| crystal | space group | case | lab value | theory | remark | result |
|---|---|---|---|---|---|---|
| WSe₂ | P-6m2 | under an applied pressure of 4 GPa | WSe2 (P63/mmc) at ambient pressure: volume = 20.15 Å³/atom (diffraction) | HSE06+D3 | - | atomic volume 20.4 A^3/atom |
| TiCo | Pm-3m | [111] axis strained uniaxially by -1.2% | unstrained TiCo (Pm-3m): band gap = 0 eV (a metal, no gap) | vdW-DF | - | computed energy band gap 0.00 eV |
| MgZrPd2 | P4/mmm | - | - | r2SCAN meta-GGA | doubtful | VRH Young's modulus 48.98 GPa |
| PbNi₂Br₆ | P-31m | - | - | DFT-LDA | - | atomic volume 25.4 A^3/atom |